Computed values

| compound | space group | case | theory | atomic volume [Å3/atom] | observed |
|---|---|---|---|---|---|
| Na3 O4 V1 | P-43m | - | r2SCAN | 14.7 | - |
| C1 Sm3 Zn1 | Pm-3m | - | r2SCAN | 25.1 | - |
| Ag1 Br6 Hf1 In1 | R3 | - | vdW-DF-cx | 30.2 | - |
| I2 Se1 Sn2 | P-3m1 | - | r²SCAN+rVV10 | 34.8 | - |
| Ag4 Mg1 Y3 | Im-3m | - | r2SCAN | 22.8 | - |
| Al1 Co1 F6 | R-3 | no spin | r2SCAN | 10.2 | - |
| chalcopyrite MgSnAs2 | - | - | r2SCAN | 27.6 | - |
| AgTe3 | Im-3m | - | r²SCAN+rVV10 | 28.0 | AgTe3 (R3m): volume = 28.44 Å³/atom (diffraction) |